DFT results

When Al<sub>2</sub>Mo (P2/m, monoclinic) is calculated with HSE03, the calculated band gap is 0.00 eV. Experimentally, Al2Mo (phase not stated) has a band gap of 0 eV (metallic, no gap).
We ran r²SCAN on PbLaS2F (P4/nmm) and found that its lowest optical phonon at the zone centre (negative if imaginary) is -27.41 cm⁻¹.
We ran HSE03 on Ta3GeC (Cmcm) and found that its volume is 14.5 Å³/atom.
When GaCuPtMg (F-43m, cubic) is calculated with HSE06, the density of states within about 0.2 eV of the Fermi level is 0.247 states/eV per atom and the mean Fermi velocity is 12.85 10⁵ m/s.
We ran r²SCAN on AuK<sub>3</sub>Rb<sub>2</sub>O<sub>2</sub>Te (Pmm2, orthorhombic) (remark: without LO-TO splitting) and found that its highest zone-center phonon is 593 cm-1.
When Sn<sub>3</sub>TiTe<sub>7</sub>S (Pm, monoclinic) is calculated with rVV10 (remark: doubtful: the cell and its end members may not have kept one structure), the energy of mixing from TiSn3S8 and TiSn3Te8 in the P2/m structure is -19.31 meV/atom.
When Ba<sub>3</sub>O<sub>2</sub>Te (P-3m1, trigonal) is calculated with TASK, the electron effective mass is 0.47 m_e.
We ran PBEsol on B2 ScRu (Pm-3m) and found that its highest zone-centre vibration of the computed cell is 248.7 cm⁻¹, its Poisson's ratio (Hill average) is 0.334, its longitudinal speed of sound in a polycrystal is 5.562 km/s, its transverse speed of sound in a polycrystal is 2.778 km/s and its elastic Debye temperature is 368.9 K.
We ran MS-B86bl on GaIr<sub>2</sub>Mn (Fm-3m, cubic) and found that its density of states within about 0.2 eV of the Fermi level is 0.606 states/eV per atom, its mean Fermi velocity is 3.039 10⁵ m/s, its spin polarisation near the Fermi level is 92.41 % and its largest spin moment on one atom is 3.560 μB.
When Ni4Au (R-3m) (at 4 GPa) is calculated with r²SCAN (remark: without LO-TO splitting), the highest zone-center phonon is 294 cm-1.
When ZrTiHf<sub>2</sub>N<sub>4</sub> (P2/m, monoclinic) (keeping the Hf<sub>2</sub>TiNbN<sub>4</sub> lattice) is calculated with r²SCAN, the density of states within about 0.2 eV of the Fermi level is 0.342 states/eV per atom.
We ran HSE06 on ZnCd<sub>5</sub>Te<sub>3</sub>SSe<sub>2</sub> (Cm, monoclinic) and found that its mean distance from S to its 4 nearest neighbours is 2.546 Å and its mean distance from Te to its 4 nearest neighbours is 2.796 Å.
When Ga2SiGeTe2 (Cm) is calculated with vdW-DF, the calculated band gap is 0.25 eV.
We ran HSE06 on Al<sub>2</sub>In<sub>2</sub>SbAs<sub>3</sub> (Cm, monoclinic) and found that its electron effective mass is 0.08 m_e.
We ran HSE06 on Pt<sub>4</sub>MoW (P4/mmm, tetragonal) (ε_[001] = +2.4%, uniaxial) (remark: doubtful) and found that its energy relative to the unstrained cell is 7.105 meV/atom.
When Mg<sub>4</sub>BaGeSi<sub>2</sub> (P4/mmm, tetragonal) is calculated with PBEsol, the lattice constant a is 4.591 Å, the lattice constant c is 8.556 Å, the density is 3.345 g/cm³ and the mean distance to the nearest neighbour is 2.754 Å.
We ran r²SCAN+rVV10 on Ni<sub>3</sub>Cu<sub>3</sub>Pt<sub>2</sub> (Fmmm, orthorhombic) and found that its magnetic moment is 0.28 μB/atom.
When CaIn2O4 (Fd-3m) (on the lattice of CaY2O4) is calculated with HSE06, the calculated smallest direct gap is 2.988 eV. In experiments on unstrained CaIn2O4 (orthorhombic, Pnma), the band gap is 3.88 eV (powder, diffuse reflectance).
We ran MS0 on Ca3FeNb2O9 (P-3m1) and found that its magnetic moment is 0.15 μB/atom.
When LaSr<sub>3</sub>O<sub>4</sub> (C2/m, monoclinic) is calculated with PBEsol, the formation energy is -2.81 eV/atom.
We ran LDA on Mg2CuGaTe4 (I-42m) and found that its hole mass (harmonic mean over directions) is 0.328 m_e.
When AgNO<sub>3</sub> (silver(I) nitrate) (R-3c, rhombohedral) is calculated with r²SCAN, the volume is 13.1 Å³/atom. In experiments on AgNO3 (Pbca), the volume is 12.97 Å³/atom (diffraction).
When Tl<sub>4</sub>NaBr<sub>3</sub>I<sub>2</sub> (C2/m, monoclinic) is calculated with HSE06, the elastic Debye temperature is 98.58 K.
When Ir<sub>4</sub>NiCo (P4/mmm, tetragonal) is calculated with MACE-MPA-0 (machine-learned potential), the elastic constant C44 is 186.9 GPa, the Poisson's ratio (Hill average) is 0.278, the longitudinal speed of sound in a polycrystal is 5.324 km/s, the transverse speed of sound in a polycrystal is 2.954 km/s and the elastic Debye temperature is 411.8 K.
We ran r²SCAN on AlB2-type CaSi2 (P6/mmm) and found that its lowest optical phonon at the zone centre (negative if imaginary) is -52.74 cm⁻¹.
We ran PBEsol on TlCdCsCl<sub>6</sub> (P312, trigonal) ((0001) in-plane biaxial strain of +1.5%, no out-of-plane cell relaxation) (remark: without LO-TO splitting) and found that its highest zone-center phonon is 238 cm-1.
We ran r²SCAN on LiCdInSe3 (Cm) (+2.4% biaxial strain in the (001) plane, other dimensions held) and found that its lowest optical phonon at the zone centre (negative if imaginary) is 50.18 cm⁻¹, its mean electronic relative permittivity is 5.714 and its long-wavelength refractive index (mean over directions) is 2.390.
When Ba6SnS8 (Fm-3m) is calculated with HSE06 (remark: doubtful), the hole mass (harmonic mean over directions) is 0.833 m_e.
When TlLi<sub>2</sub>PO<sub>4</sub> (I-42m, tetragonal) is calculated with GAM (remark: doubtful), the hole mass (harmonic mean over directions) is 0.938 m_e.
We ran PBEsol on Ag<sub>2</sub>TiSb (P4/mmm, tetragonal) and found that its resistivity at 300 K is 22.1 μΩ cm.
We ran r²SCAN+D3(BJ) on HfSn2S6 (P-3m1) and found that its volume is 22.8 Å³/atom.
We ran PET-OMAD-S (machine-learned potential) on AlLa (I4/mmm, tetragonal) and found that its volume is 25.3 Å³/atom.